Simulation summary

Within PBE+D3(BJ), GaInSSe (P-6m2, No. 187) is found to have a lattice constant a of 3.802 Å, a lattice constant c of 15.98 Å, a density of 4.907 g/cm³ and a mean distance to the nearest neighbour of 2.508 Å. HoNi6Ge4Si2 (P6/mmm) was studied in DFT-PBE, where its lattice constant a equals 5.101 Å and its lattice constant c equals 7.812 Å. Experiment gives unstrained AlCo (Pm-3m) a density of 6.04 g/cm³. AlCo (Cm, No. 8) (under biaxial strain of +1% in the (010) plane) was studied in DFT-PBEsol, where its lattice constant a equals 8.957 Å, its lattice constant b equals 2.686 Å, its lattice constant c equals 6.261 Å, its density equals 5.973 g/cm³, its mean distance to the nearest neighbour equals 2.439 Å and its shortest distance from Co to its first shell of neighbours equals 2.418 Å. Within PBE+U, Ag2Fe3O8Te (P-1, No. 2) is found to have a lattice constant a of 6.228 Å, a lattice constant b of 6.289 Å and a lattice constant c of 6.361 Å. CuO2Zn (Cm, No. 8) (at 12 GPa) was studied in DFT-PBEsol, where its lattice constant a equals 11.58 Å, its lattice constant b equals 3.061 Å, its lattice constant c equals 5.385 Å, its density equals 6.267 g/cm³, its mean distance to the nearest neighbour equals 1.888 Å and its shortest distance from Cu to another atom equals 1.861 Å. Al3AsP2 (Imm2, No. 44) (-1% uniaxial strain parallel to [001]) was studied in DFT-PBEsol, where its lattice constant a equals 3.933 Å, its lattice constant b equals 11.79 Å, its lattice constant c equals 5.480 Å, its density equals 2.847 g/cm³, its mean distance to the nearest neighbour equals 2.379 Å and its shortest distance from As to its first shell of neighbours equals 2.437 Å. Ge2NiRu (Pmn21, No. 31) was studied in DFT-PBE, where its lattice constant a equals 3.187 Å, its lattice constant b equals 5.648 Å, its lattice constant c equals 6.419 Å, its density equals 8.767 g/cm³ and its mean distance to the nearest neighbour equals 2.424 Å. Within DFT-PBE, Zn2SSe (P3m1) is found to have a lattice constant a of 3.945 Å, a lattice constant c of 19.38 Å, a density of 4.611 g/cm³, a mean distance to the nearest neighbour of 2.392 Å, a shortest distance from Zn to its first shell of neighbours of 2.352 Å and a longest distance from Zn to its first shell of neighbours of 2.483 Å. Within r2SCAN+D3(BJ), ReSSe (P-3m1, No. 164) is found to have a lattice constant a of 3.215 Å, a lattice constant c of 12.54 Å, a density of 8.792 g/cm³, a mean distance to the nearest neighbour of 2.427 Å, a shortest distance from S to its first shell of neighbours of 2.358 Å and a longest distance from S to its first shell of neighbours of 2.358 Å. Within PBE+D3(BJ), Ti2Pt3Se10 (P-3m1) is found to have a lattice constant a of 3.676 Å, a lattice constant c of 26.36 Å, a density of 7.918 g/cm³ and a mean distance to the nearest neighbour of 2.535 Å. Within PBE+U, CrO8TlW2 (P-3m1, No. 164) is found to have a lattice constant a of 5.798 Å and a lattice constant c of 7.634 Å. K6IrCrF12 (R-3m) (at 2 GPa) was studied in DFT-PBE, where its lattice constant a equals 6.232 Å, its lattice constant c equals 30.48 Å, its density equals 3.434 g/cm³, its mean distance to the nearest neighbour equals 2.241 Å, its shortest distance from Cr to its first shell of neighbours equals 1.917 Å and its longest distance from Cr to its first shell of neighbours equals 1.917 Å. MoOS (P4/nmm, No. 129) was studied in PBE+D3(BJ), where its lattice constant a equals 3.219 Å, its lattice constant c equals 7.799 Å, its density equals 5.920 g/cm³ and its mean distance to the nearest neighbour equals 2.248 Å. Zr2SnSiO8 (I-4m2) was studied in DFT-PBE, where its lattice constant a equals 6.803 Å, its lattice constant c equals 6.438 Å, its density equals 5.096 g/cm³, its mean distance to the nearest neighbour equals 1.857 Å, its shortest distance from Sn to its first shell of neighbours equals 1.934 Å and its longest distance from Sn to its first shell of neighbours equals 1.934 Å. Cd2F6Pb (I4/mmm, No. 139) (under biaxial strain of +1.5% in the (001) plane) was studied in DFT-PBE, where its lattice constant a equals 4.021 Å, its lattice constant c equals 16.95 Å, its density equals 6.615 g/cm³, its mean distance to the nearest neighbour equals 2.430 Å, its shortest distance from Pb to its first shell of neighbours equals 2.546 Å and its longest distance from Pb to its first shell of neighbours equals 2.546 Å. Within PBE+U, AsEuPt3 (P4/nmm, No. 129) is found to have a lattice constant a of 5.880 Å and a lattice constant c of 5.674 Å. ZrNiCu (P-62m) (+1.5% uniaxial strain along [1-100]) was studied in DFT-PBE, where its lattice constant a equals 6.838 Å, its lattice constant c equals 3.397 Å, its density equals 7.791 g/cm³, its mean distance to the nearest neighbour equals 2.547 Å, its shortest distance from Zr to its first shell of neighbours equals 2.676 Å and its longest distance from Zr to its first shell of neighbours equals 2.942 Å. GaO3Sc (R3c, No. 161) was studied in DFT-PBE, where its lattice constant a equals 5.229 Å, its lattice constant c equals 13.96 Å, its density equals 4.902 g/cm³, its mean distance to the nearest neighbour equals 1.980 Å, its shortest distance from Sc to its first shell of neighbours equals 2.081 Å and its longest distance from Sc to its first shell of neighbours equals 2.186 Å. Measurements on Ba2O6PaY (Fm-3m) at ambient pressure find a = 8.718 Å (X-ray powder camera). Ba2O6PaY (Fm-3m, No. 225) (at 10 GPa) was studied in DFT-r2SCAN, where its lattice constant a equals 8.602 Å, its density equals 7.206 g/cm³, its mean distance to the nearest neighbour equals 2.316 Å, its shortest distance from Y to its first shell of neighbours equals 2.172 Å, its longest distance from Y to its first shell of neighbours equals 2.172 Å and its change in volume equals -6.548 %. Within DFT-PBEsol, Al2InN4Y (Pmmm, No. 47) (at 7.5 GPa) is found to have a lattice constant a of 3.147 Å, a lattice constant b of 4.472 Å, a lattice constant c of 6.198 Å, a density of 5.973 g/cm³, a mean distance to the nearest neighbour of 2.197 Å and a shortest distance from Al to its first shell of neighbours of 2.192 Å. In experiments on unstrained SiO2 (cristobalite, Fd-3m), a = 7.18 Å (single crystal, cubic). In experiments on unstrained SiO2 (β-cristobalite, Fd-3m), the density is 2.2 g/cm³ (high-temperature form). Within DFT-PBEsol, SiO2 (Fd-3m) (-0.5% biaxial strain in the (111) plane) is found to have a lattice constant a of 7.414 Å, a density of 1.958 g/cm³, a mean distance to the nearest neighbour of 1.605 Å, a shortest distance from Si to its first shell of neighbours of 1.604 Å, a longest distance from Si to its first shell of neighbours of 1.608 Å and a strain normal to the (111) plane of 0.376 %. Within PBE+D3(BJ), ordered TiCl1.5I1.5 (Amm2, No. 38) (+0.5% uniaxial strain parallel to [100]) is found to have a lattice constant a of 5.947 Å, a lattice constant b of 11.59 Å, a lattice constant c of 6.877 Å, a density of 4.083 g/cm³, a mean distance to the nearest neighbour of 2.548 Å and a shortest distance from Ti to its first shell of neighbours of 2.418 Å. Within DFT (LDA), Au (Im-3m, No. 229) is found to have a lattice constant a of 3.222 Å. CHf2N (R-3m, No. 166) was studied in DFT-PBEsol, where its lattice constant a equals 3.219 Å, its lattice constant c equals 15.77 Å, its density equals 13.49 g/cm³, its mean distance to the nearest neighbour equals 2.271 Å, its shortest distance from N to its first shell of neighbours equals 2.285 Å and its longest distance from N to its first shell of neighbours equals 2.285 Å.